Formula, Symmetry, System, Method, Remark, Result, experimental value
NbSeTe, -, sheet, LDA, -, density of states within about 0.2 eV of the Fermi level 1.040 states/eV per atom, -
Fe₃PtCo₂, "P4/mmm, tetragonal", -, LDA (VWN), -, density of states within about 0.2 eV of the Fermi level 0.791 states/eV per atom; spin polarisation near the Fermi level -55.68 %; largest spin moment on one atom 2.794 μB, -
Ag₂CoAl, "P3m1, trigonal", -, PBEsol, -, density of states within about 0.2 eV of the Fermi level 0.649 states/eV per atom; mean Fermi velocity 3.886 10⁵ m/s; spin polarisation near the Fermi level -38.39 %; Drude plasma energy (mean over directions) 5.375 eV; Drude plasma energy (in the basal plane) 5.323 eV; Drude plasma energy (along c) 5.476 eV, -
CuIn, "P6̄m2, hexagonal", lattice fixed to that of AgIn, PBEsol, -, density of states within about 0.2 eV of the Fermi level 0.341 states/eV per atom; mean Fermi velocity 10.15 10⁵ m/s, -
Pb₂NbTiO₆, "P4/mmm, tetragonal", -, MS2, "doubtful: the k-mesh, or the interpolation on it, may be too coarse", density of states within about 0.2 eV of the Fermi level 0.250 states/eV per atom, -
MgTiSc₂, "Pmm2, orthorhombic", under 8 GPa pressure, PBEsol, -, density of states within about 0.2 eV of the Fermi level 1.488 states/eV per atom, -
PtReS₂Se₂, "P3m1, trigonal", -, PBEsol, -, density of states within about 0.2 eV of the Fermi level 0.749 states/eV per atom, -
B2 RuAl, -, -, PBE, -, "density of states within about 0.2 eV of the Fermi level 0.813 states/eV per atom; mean Fermi velocity 5.455 10⁵ m/s; Drude plasma energy (mean over directions) 7.689 eV; resistivity times mean free path, ρλ (mean over directions) 5.623 10⁻¹⁶ Ω m²", -
ordered W₀.₃₇₅Mo₀.₆₂₅, "Cmm2, orthorhombic", -, rSCAN, -, density of states within about 0.2 eV of the Fermi level 0.549 states/eV per atom, -
Ba₄BiSb, "I4mm, tetragonal", "biaxially strained by -3% in the (001) plane, cell otherwise fixed", AM05, doubtful, density of states within about 0.2 eV of the Fermi level 0.596 states/eV per atom, -
BaPbTi₂S₆, "P4/mmm, tetragonal", -, PBE, -, density of states within about 0.2 eV of the Fermi level 0.268 states/eV per atom, -
ordered CdMnSe₀.₅Te₁.₅, "P3m1, trigonal", +0.5% uniaxial deformation along [11̄00], PBE, -, "density of states within about 0.2 eV of the Fermi level 0.304 states/eV per atom; spin polarisation near the Fermi level -1.41 %; largest spin moment on one atom 4.249 μB; energy relative to the unstrained cell 0.064 meV/atom; uniaxial stress, positive in tension 0.170 GPa", -
SnCuO₂, -, "2D sheet, in-plane uniaxial ε = +4.5%, ⊥ shortest lattice translation, other dimensions kept constant", PBE, doubtful, density of states within about 0.2 eV of the Fermi level 0.419 states/eV per atom, -
ordered Zr₀.₈Ti₀.₂N, "R3̄m, rhombohedral", -, PBE, -, density of states within about 0.2 eV of the Fermi level 0.348 states/eV per atom, -
W5Co3Pt2, P4/mmm, +4.5% shear strain between [001] and [100], rSCAN, -, density of states within about 0.2 eV of the Fermi level 0.611 states/eV per atom, -
Sr₃Fe₂O₅, "Immm, orthorhombic", -1% (001) biaxial strain, PBEsol, -, "density of states within about 0.2 eV of the Fermi level 0.473 states/eV per atom; spin polarisation near the Fermi level -67.57 %; largest spin moment on one atom 2.105 μB; mean in-plane stress, positive in tension -2.541 GPa", "Sr3Fe2O5 (Immm): ordered moment 2.76 μB (for Fe, at 1.4 K, by neutron diffraction, on a powder)"
ordered Ba₀.₅Ca₀.₅CrO₃, "P4/mmm, tetragonal", -2% (001) biaxial strain, PBE, not the ground state, density of states within about 0.2 eV of the Fermi level 0.648 states/eV per atom; spin polarisation near the Fermi level 93.83 %, -
ordered Ba₀.₅Ca₀.₅FeO₃, "P4/mmm, tetragonal", magnetic moments reversed on every other (001) plane, PBEsol, doubtful, density of states within about 0.2 eV of the Fermi level 0.253 states/eV per atom, -
Mg2CuGeO4, Cm, "+1.5% uniaxial strain along [001], other dimensions held", rev-vdW-DF2, -, "density of states within about 0.2 eV of the Fermi level 0.339 states/eV per atom; energy relative to the unstrained cell 0.755 meV/atom; uniaxial stress, positive in tension 1.860 GPa", -
PdSn₄, "Ccce, orthorhombic", -, SCAN, doubtful, density of states within about 0.2 eV of the Fermi level 0.316 states/eV per atom, -
Pd₃Cu₃Sn₂, "R3m, rhombohedral", -, PBE, -, density of states within about 0.2 eV of the Fermi level 0.350 states/eV per atom, -
ordered Mo₀.₅W₀.₅, "P3m1, trigonal", lattice fixed to that of TiW, r2SCAN, -, density of states within about 0.2 eV of the Fermi level 1.009 states/eV per atom, -
Ru₄Pd₃, "R3, rhombohedral", under 10 GPa pressure, r2SCAN, -, density of states within about 0.2 eV of the Fermi level 1.183 states/eV per atom, -
L12 Pt₃Fe, "Pm3̄m, cubic", -, LDA, not the ground state, density of states within about 0.2 eV of the Fermi level 1.257 states/eV per atom; mean Fermi velocity 3.063 10⁵ m/s; spin polarisation near the Fermi level -39.00 %; largest spin moment on one atom 2.983 μB, "ordered moment 3.3 μB (Cu3Au type, for Fe, 0 K, saturation moment)"
hcp Au, -, -, optB88-vdW, doubtful, density of states within about 0.2 eV of the Fermi level 0.297 states/eV per atom, -
PdAuSn8, C222, -, LDA (VWN), doubtful, density of states within about 0.2 eV of the Fermi level 0.425 states/eV per atom, -
Na₂Mg₅Sn₃, "I4/mmm, tetragonal", -, LDA, doubtful, density of states within about 0.2 eV of the Fermi level 0.292 states/eV per atom, -
LaB₆, "Pm3̄m, cubic", -, r2SCAN, -, density of states within about 0.2 eV of the Fermi level 0.125 states/eV per atom, -
Mn₃SnC, "Pm3̄m, cubic", +1% (001) biaxial strain, LAK, -, density of states within about 0.2 eV of the Fermi level 0.527 states/eV per atom; spin polarisation near the Fermi level -55.02 %; largest spin moment on one atom 3.114 μB, "unstrained Mn3SnC (cubic antiperovskite, Pm-3m): ordered moment 2.4 μB (powder, for Mn, neutron diffraction)"
GeSiCSn, "Cm, monoclinic", "biaxially strained by +1.5% in the (001) plane, cell otherwise fixed", r2SCAN, -, "density of states within about 0.2 eV of the Fermi level 0.257 states/eV per atom; energy relative to the unstrained cell 4.017 meV/atom; mean in-plane stress, positive in tension 2.508 GPa", -
MoTaSe₂Te₂, "P3m1, trigonal", -, r2SCAN+D3(BJ), -, density of states within about 0.2 eV of the Fermi level 0.485 states/eV per atom, -
cubic NbN, -, -, LDA, -, density of states within about 0.2 eV of the Fermi level 0.455 states/eV per atom; mean Fermi velocity 8.689 10⁵ m/s, -